Calculated properties

Crystal; Symmetry; Theory; Calculated energy gap [eV]; expt.
Bi2O14SbSe2V; No. 163; DFT-HSE06; 1.84; -
CaO8Sc4Y; No. 31; DFT-r2SCAN; 0.00; -
F2Lu6Mg3N2O2Se6; No. 2; DFT-HSE06; 3.28; -
Al2InO6Sc; No. 26; DD-RSH-CAM with spin-orbit coupling; 6.57; -
PbSn3O8; Cmmm; DFT-HSE06; 1.89; -
Cd9GeIn14S32; No. 12; DFT-HSE06; 1.63; -
N4Th2Ti; No. 64; DFT-HSE06; 1.19; -
Ba2MgTeO6; P-3m1; DFT-HSE06; 4.54; -
Lu2Se3; No. 167; r2SCANh; 2.96; -
H8Si9C4O15F6; No. 1; an optimally tuned hybrid; 8.16; -
Ba26NO26Y; No. 225; r2SCAN0; 3.11; -
Ca2GeS4Sr; No. 156; DD-r2SCANH with spin-orbit coupling; 2.16; -
SbTe2; No. 12; r2SCAN+D4; 0.53; -
O3RhSc; No. 155; DFT-HSE06; 3.10; -
AgCuIn2Se4; No. 82; DFT-HSE06; 0.80; AgCuIn2Se4 (alloy, I-42d): band gap 1.14 eV (film, optical absorption)
Y2Ge3Te6; C2/m; r2SCAN+rVV10; 1.23; -
kesterite BeCu2Se4Sn; -; DFT-HSE06; 1.23; -
Tl2CS3; C2/c; evGW0; 2.66; -
Lu2MgO4; No. 227; G0W0 with spin-orbit coupling; 5.96; -
Mg2N3V; No. 36; DFT-HSE06; 3.04; -
O2Si; No. 190; DFT-HSE06; 7.31; O2Si (phase not stated): band gap 8.8 eV (approximate value)
F5GdKLi; No. 14; DFT-HSE06; 9.28; -
Cu5S3; No. 12; DFT-PBEsol; 0.00; -
Ag2CsO4V; No. 121; DFT-HSE06; 3.01; -
Li6Mg5Ni14Cu4Bi16; R-3m; r2SCAN+rVV10; 0.00; -
CH3NH3TlGe2Cl6; P1; DFT-HSE06; 3.66; -
CuMgTe3Zn; No. 2; r2SCAN+rVV10; 0.00; -
Ca5HfMgO8; No. 71; DFT-HSE06; 5.80; -
Bi3Sb2S2; R-3m; r2SCAN+rVV10; 0.00; -
O7TiV2; No. 12; DFT-r2SCAN; 1.60; -
chalcopyrite BeSiN2; I-42d; an optimally tuned hybrid; 5.71; -
AlN9W6; No. 193; DFT-r2SCAN; 0.00; -